Calculated properties

- Sr2GaNbO6 (I4/m): r2SCAN calculated VBM–CBM gap 3.90 eV; vs expt.: band gap 3.8 eV (powder, diffuse reflectance)
- ordered PbSe0.25S0.75 (R-3m, rhombohedral): HSE06 calculated VBM–CBM gap 0.85 eV